DFT results

[HSE06@PBE] zinc-blende GaN [F-43m]: theoretical band gap = 2.74 eV [experimental value: band gap = 3.3 eV (zincblende, 0 K)]
[GLLB-SC] orthorhombic SnGe3O8 [Immm, #71], +1.6% uniaxial deformation along [010]: hole mass (harmonic mean over directions) = 1.561 m_e
[WC] manganese titanate-II: largest spin moment on one atom = 4.052 μB [experimental value: ordered moment = 3.9 μB (for Mn, at 2 K, by neutron diffraction)]
[AM05] KMgBi [P4/nmm]: theoretical smallest direct gap = 0.458 eV [experimental value: band gap = 0.02 eV (single crystal, 5.2 K, scanning tunnelling spectroscopy)]
[DFT-PBE] YAlO3 [R-3c], +1.5% uniaxial strain along [0001]: energy relative to the unstrained cell = 2.336 meV/atom, uniaxial stress, positive in tension = 4.779 GPa
[LAK] Ge2SSe, ultrathin sheet, uniaxial ε = +4% along the shortest lattice translation (remark: doubtful): electron affinity = 3.22 eV
[LAK] monoclinic SiGeO4 [P21/c, #14] (remark: doubtful: it includes the strain energy of another functional's geometry): formation energy = -2.36 eV/atom
[DFT-PBE] tetragonal WMoO6 [P4mm, #99], -2.4% uniaxial deformation along [110] (remark: doubtful: the cells may differ in a second way, such as a distortion that only some of them made, so their differences needn't come from the stated change): hole mass (harmonic mean over directions) = 2.974 m_e
[DFT-r2SCAN] PdNi3GeSi [Pmma]: volume = 12.2 Å³/atom
[WC] Pt2Zr2S4Te3Se, ultrathin sheet: work function = 4.61 eV
[DFT-PBEsol] tetragonal PdCa2O2Cl2 [I4/mmm, #139]: volume = 16.7 Å³/atom
[r2SCAN+D3(BJ)] tetragonal Sn5MgO6 [P4mm, #99], biaxially strained by +1.6% in the (001) plane, cell otherwise fixed: hole mass (harmonic mean over directions) = 1.428 m_e, energy relative to the unstrained cell = 4.867 meV/atom, mean in-plane stress, positive in tension = 3.028 GPa